CeSc3(BO3)4 (R32): theory against experiment

### Volume
| source | value | notes |
|---|---|---|
| r²SCAN | 11.07 Å³/atom | calculated |
| r2SCAN+U | 11.08 Å³/atom | calculated |
| GGA-PBE | 11.32 Å³/atom | calculated |
| expt. | 11.03 Å³/atom | diffraction |